{"formula": "InGa3N4", "sg": "Amm2", "xc": "SevenNet-0 (machine-learned potential)", "heat of formation [eV/atom]": -0.3}
{"formula": "NiZnTi2O6 (nickel zinc titanium oxide)", "sg": "#146", "case": "-1% strain applied along the [1-100] axis", "xc": "rigid-ion Morse (force field)", "E(ε) − E(0) [meV per atom]": 0.861, "σ_uniaxial (tensile > 0) [GPa]": -2.662}
{"formula": "ordered WS1.5Se0.5", "sg": "#156", "xc": "LDA", "remark": "doubtful", "DOS near E_F (about ±0.2 eV) [states/eV per atom]": 0.337}
{"formula": "Ba3Bi2O6 (barium bismuth oxide)", "sg": "#139", "xc": "GGA-PBEsol", "volume [Å3/atom]": 19}
{"formula": "ordered Ge0.25Si0.75O2", "sg": "#65", "xc": "rev-vdW-DF2", "volume [Å3/atom]": 8}
{"formula": "InAl2P3", "sg": "P3m1", "xc": "GGA-PBEsol", "hole effective mass (harmonic mean over directions) [mₑ]": 0.298}
{"formula": "Sr2GaTaO6 (strontium gallium tantalum oxide)", "sg": "#87", "case": "+0.5% (001) biaxial strain", "xc": "GGA-PBE", "average electron effective mass [mₑ]": 1.39}
{"formula": "hcp Li", "experiment": "Li (Im-3m): Young's modulus 7.82 GPa (acoustic pulse-echo); Li (bcc, Im-3m): shear modulus 4.3 GPa", "xc": "GGA-PBEsol", "DOS near E_F (about ±0.2 eV) [states/eV per atom]": 0.492, "isotropic shear modulus μ (Hill approximation) [GPa]": 4.52, "aggregate Young's modulus Y (VRH) [GPa]": 12.23, "second-order elastic constant C11 [GPa]": 20.05, "second-order elastic constant C12 [GPa]": 15.20, "second-order elastic constant C13 [GPa]": 5.72}
{"formula": "Pb5SnS4Se2", "sg": "#12", "xc": "SevenNet-l3i5 (machine-learned potential)", "heat of formation [eV/atom]": -0.5}
{"formula": "ordered Mg0.25Zn0.75O", "sg": "#38", "case": "+0.75% strain applied along the [001] axis", "xc": "LDA", "E(ε) − E(0) [meV per atom]": 0.236, "σ_uniaxial (tensile > 0) [GPa]": 0.830}
{"formula": "Zn2Al2O5 (zinc aluminum oxide)", "sg": "#194", "xc": "HSE", "computed minimum direct energy gap [eV]": 3.884}
{"formula": "Al4AsPSb2", "sg": "#6", "case": "1.5 GPa", "xc": "GGA-PBE", "longest As–X distance (X = first-shell neighbor) [Å]": 2.495, "relative volume change [%]": -2.355}